Computed values

AlAu₃ (Imm2, no. 44) was studied in PET-OMat-S (machine-learned potential) (remark: doubtful: it relaxed to a cell whose proportions differ from the given one's by over 8%), where its volume per atom equals 17.5 Å3/atom.
Within GGA-PBEsol, In₄Co₂Fe (I4/mmm, no. 139) (remark: doubtful) is found to have a density of states N(E) averaged over approximately EF ± 0.2 eV of 0.505 states/eV per atom, a DOS spin polarization near EF of -46.09 %, a Hill shear modulus of 61.61 GPa, a VRH Young's modulus of 156.1 GPa, an elastic modulus C11 of 171.9 GPa and an elastic modulus C12 of 77.90 GPa.
Within HSE, Ir₂MoTi₃ (Cmmm, no. 65) (+0.5% equibiaxial strain in (001)) (remark: without LO-TO splitting) is found to have a highest optical phonon frequency at Γ of 306 1/cm.
Within PET-MAD-S 1.6+D3(BJ) (machine-learned potential), SbNbO4 (Cmc21) (+1.6% biaxial strain in the (001) plane) is found to have a volume per atom of 13.9 Å3/atom. In the lab, unstrained SbNbO4 (Pna21) shows a volume of 13.47 Å³/atom (diffraction).
Within DFT-LDA, 8H-zinc sulfide is found to have a theoretical minimum vertical band gap of 2.436 eV. Experiment gives it a band gap of 3.83 eV (8H).
body-centered cubic molybdenum was studied in HSE12s, where its theoretical E_gap equals 0.00 eV. In the lab, Mo (Im-3m) shows a band gap of 0 eV (a metal, no gap).
W₄Se₅Te₃ (P3m1, no. 156) (+3% [11̄00] uniaxial strain) was studied in r2SCAN+rVV10, where its volume per atom equals 22.8 Å3/atom.
Within HSE, AlZnSbTe (R3m, no. 160) (+2% axial strain along [11̄00] at fixed cross-section) is found to have a theoretical minimum vertical band gap of 1.890 eV.
Pt₂ZnMgO₆ (R3, no. 146) was studied in GGA-PBEsol, where its vL (polycrystal) equals 5.898 km s⁻¹, its speed of sound (shear waves, polycrystal) equals 3.025 km s⁻¹ and its Debye temperature from elastic constants equals 460.7 K.
HfPdCuIn (F-43m) (+4.5% biaxial strain in the (110) plane) was studied in r²SCAN, where its mass density equals 10.91 g/cm^3, its mean distance to the closest neighbouring atom equals 2.742 Å, its minimum first-shell coordination distance d_min of In equals 2.716 Å, its longest In–X distance (X = first-shell neighbor) equals 2.969 Å and its strain along the (110) plane normal equals -4.086 %.
Within GGA-PBEsol, TiTaCN (P6̄m2, no. 187) is found to have an elastic modulus C13 of 98.92 GPa, an elastic modulus C33 of 755.2 GPa, an elastic modulus C44 of 48.39 GPa, a max. atomic spin moment ms of 0.256 μB, a polycrystalline Poisson's ratio ν (Hill average) of 0.314 and a vL (polycrystal) of 6.623 km s⁻¹.
Nb7Au (P4/mmm) (at 8 GPa) was studied in HSE, where its density of states N(E) averaged over approximately EF ± 0.2 eV equals 0.608 states/eV per atom.
Within r²SCAN, HgCdSSe (P63mc) (remark: doubtful: the gap is so narrow that the bands may be inverted) is found to have an electron band mass of 0.03 m₀.
CdSi (Cmcm) was studied in HSE, where its density of states N(E) averaged over approximately EF ± 0.4 eV equals 0.271 states/eV per atom.
Within HSE06+D3(BJ), GaIn₃Te₂Se₂ (R3m, no. 160) is found to have a theoretical E_gap of 0.52 eV.
Within HSE, YAg2Ga2 (I4/mmm) is found to have a ΔHf of -0.40 eV atom⁻¹.
Mo₁₀ScLa (I4/mmm, no. 139) was studied in PET-OMAD-S (machine-learned potential), where its ΔHf equals 0.16 eV atom⁻¹.
Within r2SCAN+SOC, Ga₃PtSc₂ (P3m1, no. 156) is found to have a volume per atom of 17.9 Å3/atom.
Within HSE, alpha-ThSi2-type lanthanum digermanide (I4₁/amd, no. 141) (remark: without LO-TO splitting) is found to have a highest optical phonon frequency at Γ of 218 1/cm.
HfTi2C (Cmmm) was studied in GGA-PBEsol, where its ΔHf equals -0.47 eV atom⁻¹.
Within vdW-DF3-opt2, BiSbTe3 (Pmn21) (remark: doubtful: it includes the strain energy of another functional's geometry) is found to have a ΔHf of -0.12 eV atom⁻¹.
Within GGA-PBEsol, Pd₂PtHf (P4/mmm, no. 123) is found to have a K0 of 222 GPa.
scandium monogermanide (ScGe) (Cmcm, no. 63) was studied in HSE, where its density of states N(E) averaged over approximately EF ± 0.2 eV equals 0.385 states/eV per atom and its Fermi-surface average of vF equals 5.903 10⁵ m/s.
Within B1WC, ZnMn2SnO6 (R3) is found to have a max. atomic spin moment ms of 4.434 μB.
Mo4ZnGaC2 (P-6m2) was studied in DFT-LDA, where its density of states N(E) averaged over approximately EF ± 0.2 eV equals 0.514 states/eV per atom.
cubic silicon nitride (+3.6% shear, axes [001] and [110]) was studied in r²SCAN, where its εs equals 12.1. In experiments on unstrained Si3N4 (phase not stated), the static permittivity is 7 (298 K).
Within GGA-PBEsol, SnAg₂BeS₄ (I4̄, no. 82) (remark: doubtful) is found to have an εs of 11.1.
BiBa₂KO₅ (Immm, no. 71) was studied in r²SCAN, where its cell length a equals 4.280 Å, its b-axis length equals 6.479 Å, its c equals 12.22 Å, its mass density equals 5.907 g/cm^3 and its mean distance to the closest neighbouring atom equals 2.338 Å.
B₃AlN₃As (Pm, no. 6) was studied in r²SCAN, where its theoretical E_gap equals 0.00 eV.
GaBaSi (P6̄m2, no. 187) was studied in GGA-PBEsol, where its volume per atom equals 25.8 Å3/atom.
CuLa₃GeSe₇ (P6₃, no. 173) was studied in HISS+SOC, where its volume per atom equals 25.7 Å3/atom. Measurements on it find a volume of 25.46 Å³/atom (diffraction).
Mg₆Se₅S (P6̄2m, no. 189) was studied in GGA-PBEsol, where its one-third of the trace of the high-frequency dielectric tensor equals 6.555, its orientationally averaged refractive index in the long-wavelength limit equals 2.560 and its birefringence n∥ − n⊥ relative to the optic axis equals 0.001.